DFT-PBEsol gives In (space group #194) a cell volume per atom of 25 Å³ per atom. In experiments on In (I4/mmm), the volume is 25.49 Å³/atom (diffraction).